DFT results

Q: What does r2SCAN give for NaLiCO3 (space group #174) (remark: has imaginary modes; without LO-TO splitting)?
A: The ω_max(Γ) is 1587 1/cm.

Q: What does r2SCAN give for K2Mg2Be3F12 (space group P213) (remark: has imaginary modes; without LO-TO splitting)?
A: The ω_max(Γ) is 928 1/cm.

Task: estimate the r2SCAN+U result for FeV2O4 (space group #88) (remark: without LO-TO splitting).
Answer: ω_max(Γ) 664 1/cm

Task: estimate the r2SCAN result for ordered NiGe0.125Si0.875 (space group #2) (remark: without LO-TO splitting).
Answer: ω_max(Γ) 410 1/cm

Q: What does r2SCAN+rVV10 give for Bi3AsTe6 (space group #160) (remark: without LO-TO splitting)?
A: The ω_max(Γ) is 175 1/cm.

In the lab, AgSCN (C2/c) shows a highest zone-centre phonon of 2150 cm⁻¹ (powder, Raman).
Q: What does r2SCAN give for orthorhombic AgSCN (remark: without LO-TO splitting)?
A: The ω_max(Γ) is 2177 1/cm.

Q: What does r2SCAN give for Hf2FeNiBi2 (space group #122) (remark: without LO-TO splitting)?
A: The ω_max(Γ) is 262 1/cm.

Task: estimate the r2SCAN+U result for ZnMnF4 (space group #30) (remark: without LO-TO splitting).
Answer: ω_max(Γ) 491 1/cm

Q: What does r2SCAN+U give for Ba2CoReO6 (space group Fm-3m) (remark: without LO-TO splitting)?
A: The ω_max(Γ) is 767 1/cm.

Task: estimate the r2SCAN result for Zr5Pb3Se (space group #193) (remark: without LO-TO splitting).
Answer: ω_max(Γ) 267 1/cm

Q: What does PBEsol+U give for Ag4Cu3F10 (space group #139) (remark: has imaginary modes; without LO-TO splitting)?
A: The ω_max(Γ) is 528 1/cm.

Task: estimate the r2SCAN+rVV10 result for Y2AgAuSe4 (space group #187) (remark: has imaginary modes; without LO-TO splitting).
Answer: ω_max(Γ) 267 1/cm

Task: estimate the r2SCAN result for LaRhS3 (space group #62) (remark: without LO-TO splitting).
Answer: ω_max(Γ) 343 1/cm

Task: estimate the r2SCAN result for chinleite-(Nd) (NaNd(SO4)2·H2O) (remark: has imaginary modes; without LO-TO splitting).
Answer: ω_max(Γ) 3790 1/cm

Task: estimate the r2SCAN+rVV10 result for SrY2Te4 (space group P2/m) (remark: without LO-TO splitting).
Answer: ω_max(Γ) 191 1/cm

Task: estimate the r2SCAN+rVV10 result for CaY2Te2Se2 (space group #10) (remark: without LO-TO splitting).
Answer: ω_max(Γ) 223 1/cm

Task: estimate the r2SCAN result for RbPdAlF6 (space group #62) (remark: without LO-TO splitting).
Answer: ω_max(Γ) 674 1/cm

Task: estimate the r2SCAN+U+rVV10 result for Cs2MnCl4F2 (space group #139) (remark: has imaginary modes; without LO-TO splitting).
Answer: ω_max(Γ) 617 1/cm

Task: estimate the r2SCAN result for ordered CaZr0.5Ti0.5N2 (space group #10) (remark: has imaginary modes; without LO-TO splitting).
Answer: ω_max(Γ) 664 1/cm

Q: What does r2SCAN+rVV10 give for Bi8Se7 (space group #164) (remark: without LO-TO splitting)?
A: The ω_max(Γ) is 172 1/cm.

Q: What does r2SCAN+rVV10 give for LaCuTeS (space group #166) (remark: has imaginary modes; without LO-TO splitting)?
A: The ω_max(Γ) is 278 1/cm.

Task: estimate the r2SCAN result for V4SiSe4S4 (space group #216) (remark: without LO-TO splitting).
Answer: ω_max(Γ) 438 1/cm

Q: What does r2SCAN give for AgSiF6 (space group P-1) (remark: without LO-TO splitting)?
A: The ω_max(Γ) is 811 1/cm.

Task: estimate the r2SCAN+U+rVV10 result for CoAl2Cl8 (space group #15) (remark: without LO-TO splitting).
Answer: ω_max(Γ) 549 1/cm

Q: What does r2SCAN give for half-Heusler TmPtSb (remark: without LO-TO splitting)?
A: The ω_max(Γ) is 150 1/cm.

Q: What does r2SCAN+rVV10 give for hexagonal Na3Sb (remark: without LO-TO splitting)?
A: The ω_max(Γ) is 206 1/cm.

Task: estimate the r2SCAN result for body-centered orthorhombic BeH2 (remark: without LO-TO splitting).
Answer: ω_max(Γ) 2061 1/cm

Q: What does r2SCAN give for K5La4Si4O16F (space group I-4) (remark: without LO-TO splitting)?
A: The ω_max(Γ) is 939 1/cm.

Q: What does r2SCAN+U give for Gd2V2O7 (space group #2) (remark: has imaginary modes; without LO-TO splitting)?
A: The ω_max(Γ) is 879 1/cm.

Task: estimate the r2SCAN+rVV10 result for Ba2CaGa2P4 (space group #12) (remark: without LO-TO splitting).
Answer: ω_max(Γ) 355 1/cm

Task: estimate the r2SCAN+rVV10 result for In3(BF4)F2 (space group #63) (remark: has imaginary modes; without LO-TO splitting).
Answer: ω_max(Γ) 1105 1/cm

Q: What does r2SCAN give for CaSiP2 (space group #92) (remark: without LO-TO splitting)?
A: The ω_max(Γ) is 519 1/cm.